Computed values

CrFe₂Pd₂ in I4/mmm, pressurized to 3 GPa | r²SCAN (remark: doubtful; without LO-TO splitting) | highest-frequency Γ mode without LO–TO splitting: 261 cm⁻¹
Zn₆S₅Te in P3m1 | GGA-PBEsol | computed min. direct gap: 0.173 eV
SrMg2Zr2O7 in Imm2 | r2SCAN+D3(BJ) | hole effective mass (harmonic mean over directions): 1.638 m_e
molybdenum diphosphide in Cmc2₁, under biaxial strain of -2% in the (100) plane | HSE | computed VBM–CBM gap: 0.00 eV; vs observed: unstrained MoP2 (orthorhombic Cmc21): band gap = 0 eV (metallic, no gap)
calcium orthostannate in Pbam, pressurized to 12 GPa | r2SCAN+D3(BJ)-ATM | average volume per atom: 12.0 A^3/atom; vs observed: Ca2SnO4 (Pbam) at ambient pressure: volume = 13.02 Å³/atom (diffraction)
Ba₂AgAu₄Sb₃ in P4̄m2 | GGA-PBEsol (remark: without LO-TO splitting) | highest-frequency Γ mode without LO–TO splitting: 166 cm⁻¹
ordered BiOCl₀.₅I₀.₅ in P4mm | GGA-PBEsol (remark: without LO-TO splitting) | highest-frequency Γ mode without LO–TO splitting: 456 cm⁻¹
MgSbSe₂I in C2/m | HISS | computed VBM–CBM gap: 2.19 eV
Ti₂Ag in I4/mmm, +2% uniaxial deformation along [100] | HSE | average volume per atom: 17.2 A^3/atom
CsRbThBaS₄ in P2/m, in the CsRbThPbS₄ lattice | B1WC | computed min. direct gap: 3.058 eV
ScRuGa in Imma | HSE (remark: doubtful: it includes the strain energy of another functional's geometry) | heat of formation: -0.68 eV atom⁻¹
YGaH₆ in R3̄m | vdW-DF2 | average volume per atom: 9.3 A^3/atom
LuScV₂O₈ in I4̄m2 | r²SCAN (remark: without LO-TO splitting) | highest-frequency Γ mode without LO–TO splitting: 940 cm⁻¹
ordered W₀.₂₅Mo₀.₇₅S₁.₅Te₀.₅ in P3m1, under biaxial strain of -1.2% in the (0001) plane | rVV10 | min. optical phonon freq. at Γ (imag. as negative): 17.05 cm⁻¹
half-Heusler NbIrSn | LDA | min. optical phonon freq. at Γ (imag. as negative): 193.5 cm⁻¹
BeZn3S4 in P-43m | HISS | computed VBM–CBM gap: 4.59 eV